{"formula": "Ga5P3As2", "sg": "C2", "case": "-3% biaxial strain in the (010) plane, other dimensions held", "xc": "HSE06@PBE", "calculated smallest direct gap [eV]": 2.443, "expt.": "GaP0.6As0.4 (alloy, F-43m): smallest direct gap 2.16 eV (polycrystal, 1e+17 carriers per cm³, 300 K, electroreflectance)"}
{"formula": "BaCaPCl", "sg": "R3m", "xc": "HSE06", "calculated smallest direct gap [eV]": 2.243}
{"formula": "monoclinic In3GaP3Sb", "sg": "Cm", "case": "+3% strain applied along the [010] axis", "xc": "PBEsol", "remark": "doubtful: the gap is so narrow that the bands may be crossed or inverted", "calculated smallest direct gap [eV]": 0.018}
{"formula": "trigonal BaCa2MgSi2O8", "sg": "P-3m1", "xc": "DD-PBE0", "calculated smallest direct gap [eV]": 7.733}
{"formula": "orthorhombic aluminium tetraoxycarbide", "sg": "Cmc21", "case": "[010]–[100] shear strain: +2.25%", "xc": "HSE06", "calculated smallest direct gap [eV]": 5.311, "median energy of the optical transitions [eV]": 10.89, "energy relative to the unstrained cell [meV/atom]": 1.460, "shear stress [GPa]": 1.507}
{"formula": "tetragonal Be8CoIrAl2 intermetallic", "sg": "P-4m2", "case": "+1% strain applied along the [100] axis", "xc": "LAK", "calculated smallest direct gap [eV]": 0.702}
{"formula": "orthorhombic Cd4MgHgBe2Te8", "sg": "Imm2", "xc": "PBE0", "calculated smallest direct gap [eV]": 2.340}
{"formula": "monoclinic Fr3CuAg2As2 (francium copper silver arsenide)", "sg": "C2/m", "xc": "r2SCAN", "calculated smallest direct gap [eV]": 1.562}
{"formula": "MgHg4SeTe4", "sg": "Imm2", "xc": "Hartree-Fock", "calculated smallest direct gap [eV]": 5.718}
{"formula": "monoclinic CH5NSe2", "sg": "Pc", "case": "under 4 GPa pressure", "xc": "HSE06+D3", "calculated smallest direct gap [eV]": 1.675}
{"formula": "orthorhombic ZrSeTe", "sg": "I212121", "case": "+1% strain applied along the [010] axis", "xc": "M06-2X", "calculated smallest direct gap [eV]": 4.234, "median energy of the optical transitions [eV]": 6.889}
{"formula": "trigonal In4Ga2Te3Se3", "sg": "P3m1", "case": "under biaxial strain of -1.2% in the (0001) plane", "xc": "r²SCAN+D3(BJ)", "calculated smallest direct gap [eV]": 0.910}
{"formula": "cubic barium titanium oxide", "xc": "HSE06", "calculated smallest direct gap [eV]": 3.287, "expt.": "band gap 3.41 eV (thermal gap from high-temperature equilibrium conductivity (above 600 C), conductivity minimum vs PO2)"}
{"formula": "monoclinic C3H6N8O", "sg": "P21/c", "case": "under 4 GPa pressure", "xc": "r²SCAN+rVV10", "calculated smallest direct gap [eV]": 3.095}
{"formula": "monoclinic In2Sc3GaN6 (indium scandium gallium nitride)", "sg": "Pm", "xc": "LAK", "calculated smallest direct gap [eV]": 2.240}
{"formula": "CaPb2O5", "sg": "C2/c", "xc": "HSE06", "calculated smallest direct gap [eV]": 1.681}
{"formula": "orthorhombic magnesium zirconium trioxide", "sg": "Amm2", "xc": "M05-2X", "calculated smallest direct gap [eV]": 6.714, "median energy of the optical transitions [eV]": 12.43}
{"formula": "triclinic C12H8N2O4", "sg": "P-1", "case": "under 1 GPa pressure", "xc": "HSEsol", "calculated smallest direct gap [eV]": 3.501, "hole mass (harmonic mean over directions) [m_e]": 3.724}
{"formula": "monoclinic C12H8AgN5O3", "sg": "C2", "case": "under 3 GPa pressure", "xc": "HSE06+D3(BJ)", "calculated smallest direct gap [eV]": 3.025, "hole mass (harmonic mean over directions) [m_e]": 4.006}
{"formula": "Cd2Pb2SSe2Te", "sg": "Amm2", "xc": "HSE06", "calculated smallest direct gap [eV]": 1.605}
{"formula": "orthorhombic C2Cl4N3P", "sg": "Cmcm", "xc": "HISS", "calculated smallest direct gap [eV]": 5.491}
{"formula": "trigonal Bi2S2ICl", "sg": "P3m1", "xc": "LDA", "calculated smallest direct gap [eV]": 1.019}
{"formula": "rhombohedral KBi2NbO6 (potassium bismuth niobium oxide)", "sg": "R3", "xc": "DD-PBE0", "calculated smallest direct gap [eV]": 4.461, "median energy of the optical transitions [eV]": 7.254}
{"formula": "SrPbGe2O6", "sg": "Fm-3m", "xc": "SCAN0", "calculated smallest direct gap [eV]": 2.988}
{"formula": "ZnCdVN3", "sg": "Cm", "xc": "HSE06", "calculated smallest direct gap [eV]": 2.492, "median energy of the optical transitions [eV]": 5.753}
{"formula": "MgCd2SSe2", "sg": "Cm", "xc": "DD-RSH-CAM", "calculated smallest direct gap [eV]": 2.869}
{"formula": "orthorhombic germanium(II) sulfide", "sg": "Imma", "case": "under 6 GPa pressure", "xc": "MS-B86bl", "calculated smallest direct gap [eV]": 0.652, "expt.": "GeS (Pnma) at ambient pressure: smallest direct gap 1.6 eV (single crystal, room-temperature absorption)"}
{"formula": "A-type yttrium(III) oxide", "case": "-1% strain applied along the [11-20] axis", "xc": "HSE06", "calculated smallest direct gap [eV]": 6.081, "hole mass (harmonic mean over directions) [m_e]": 0.895, "energy relative to the unstrained cell [meV/atom]": 0.321, "uniaxial stress, positive in tension [GPa]": -0.715, "expt.": "unstrained Y2O3 (cubic, Ia-3): band gap 5.6 eV"}
{"formula": "triclinic C10H12N2Te4", "sg": "P-1", "xc": "HSE06+D3(BJ)", "calculated smallest direct gap [eV]": 2.563, "hole mass (harmonic mean over directions) [m_e]": 1.202}
{"formula": "GaAl2PAs2", "sg": "Imm2", "case": "-2% biaxial strain in the (100) plane", "xc": "PBEsol", "calculated smallest direct gap [eV]": 1.532}
{"formula": "monoclinic Pb4HfZr3S12 (lead hafnium zirconium sulfide)", "sg": "Pm", "xc": "HSE06", "calculated smallest direct gap [eV]": 2.092}
{"formula": "rhombohedral Be2Zn3S3Te2", "sg": "R3m", "case": "[0001]–[1-100] shear strain: +3.6%", "xc": "HSE06", "calculated smallest direct gap [eV]": 1.488, "hole mass (harmonic mean over directions) [m_e]": 0.311, "energy relative to the unstrained cell [meV/atom]": 2.447, "shear stress [GPa]": 1.035}